IPoY (Pmmn) by r2SCAN+rVV10 => calculated E$_{g}$ 1.2 eV
Cl$_{8}$CsCu$_{2}$Os (C2/m) by HSE06 => calculated E$_{g}$ 0.6 eV
Ba$_{2}$CoO$_{4}$ (Pnma) by HSE06 => calculated E$_{g}$ 3.2 eV
Nd4MnOSe6 (P63mc) by r2SCAN (remark: 4f levels left out) => calculated E$_{g}$ 1.9 eV
GaMo$_{4}$S$_{4}$Se$_{4}$ (F-43m) by HSE06 => calculated E$_{g}$ 1.0 eV
FNa$_{3}$O$_{4}$Se (P-43m) by HSE06 => calculated E$_{g}$ 6.2 eV
AlGa$_{2}$Nb (I-4m2) by HSE06 => calculated E$_{g}$ 0.0 eV
AlCa$_{3}$FeO$_{12}$Si$_{3}$ (Ia-3) by r2SCAN+U => calculated E$_{g}$ 3.0 eV
O$_{4}$TmV (I4$_{1}$/a) by HSE06 (remark: 4f levels left out) => calculated E$_{g}$ 4.2 eV; vs experiment: O4TmV (I41/amd): band gap = 3.7 eV (optical measurement)
Ga$_{2}$Mo$_{3}$O$_{12}$ (Pbcn) by HSE06 => calculated E$_{g}$ 5.3 eV
Cl$_{6}$Cu$_{2}$LiPd (P1) by r2SCAN => calculated E$_{g}$ 0.2 eV
AsCs$_{2}$Tl (Amm2) by HSE06 => calculated E$_{g}$ 0.7 eV
Mn$_{2}$Na$_{2}$O$_{3}$ (P4$_{3}$2$_{1}$2) by HSE06 => calculated E$_{g}$ 2.1 eV
AuBrS$_{2}$ (C222$_{1}$) by r2SCAN+rVV10 => calculated E$_{g}$ 1.0 eV
Y2Ir4Ge3Si (P-4m2) by r2SCAN => calculated E$_{g}$ 0.0 eV
AcBrMgSn (R-3m) by HSE06 => calculated E$_{g}$ 1.0 eV